HSE06 gives NiAg2CuAl4 (space group P3m1, #156) a theoretical Eg of 0.00 eV. LDA gives Cd3Pb2Se3TeS (space group Cm) a theoretical Eg of 1.11 eV. HSE06 gives AuAsSe4 (space group C2/c, #15) a theoretical Eg of 1.24 eV. LDA gives La2ScInO6 (space group P21/c, #14) (at 6 GPa) a theoretical Eg of 3.78 eV. HSE06 gives SrCaGeO4 (space group Cmcm) a theoretical Eg of 4.72 eV. HSE06 gives LaPdZn (space group Pnma) (+1% uniaxial strain along [001]) a theoretical Eg of 0.00 eV. HSE06 gives C12O12Ru4S4 (space group I-43m, #217) a theoretical Eg of 3.51 eV. rVV10 gives C8H4Cr2S8P2 (space group Cmce, #64) a theoretical Eg of 1.14 eV. r2SCAN gives Sr2CuO2I (space group R-3m) (-2.4% biaxial strain in the (0001) plane, other dimensions held) a theoretical Eg of 2.86 eV. In experiments on UNiGa5 (P4/mmm), the band gap is 0 eV (a metal, no gap). HSEsol gives UNiGa5 (space group P4/mmm, #123) (remark: not the ground state) a theoretical Eg of 0.00 eV. vdW-DF-C09 predicts that YZrTiNi9 (space group R3m, #160) (+2% biaxial strain in the (0001) plane) has a theoretical Eg of 0.00 eV. DD-r2SCANH gives sodium pyrosilicate (Na6Si2O7) (space group P2/c, #13) (-1% biaxial strain in the (001) plane) a theoretical Eg of 7.42 eV. MGGAC gives V2CrMo3Mn6 (space group I4mm, #107) (at 6 GPa) a theoretical Eg of 0.00 eV. DD-PBE0 predicts that C10H6F6N2O2 (space group P-1, #2) has a theoretical Eg of 5.70 eV. PBEsol predicts that Nb3Ni2 (space group P63/mmc, #194) (on the lattice of Nb3Pt2) has a theoretical Eg of 0.00 eV. HSE06 gives W2SO5 (space group P4mm) (+3.6% shear strain between [001] and [110]) a theoretical Eg of 1.65 eV.